Calculated properties

With PBEsol, we obtain for a neutral O vacancy (next to 1 Ge and 2 Ti) in TiGeO4 (Cmmm) (24-atom cell) a calculated widest gap near the Fermi level of 1.136 eV and a calculated gap between filled and empty levels of 1.136 eV. Calculations on tetragonal magnesium scandium sulfide (I41/amd) with HSE06 yield a calculated widest gap near the Fermi level of 2.624 eV and a calculated gap between filled and empty levels of 2.624 eV. Experiment gives MgSc2S4 (Fd-3m) a band gap of 3.0 eV (powder, 300 K, optical). Calculations on Zn substituting for B in calcite-type GaBO3 (R-3c) (1 in 8) with r2SCAN+rVV10 yield a calculated widest gap near the Fermi level of 4.128 eV and a calculated gap between filled and empty levels of 0.000 eV. Calculations on a neutral vacant Sn site (Va_Sn) in tetragonal ordered HfSn0.5Si0.5O4 (I-4m2) (48-site supercell) with r²SCAN yield a calculated widest gap near the Fermi level of 2.332 eV and a calculated gap between filled and empty levels of 0.708 eV.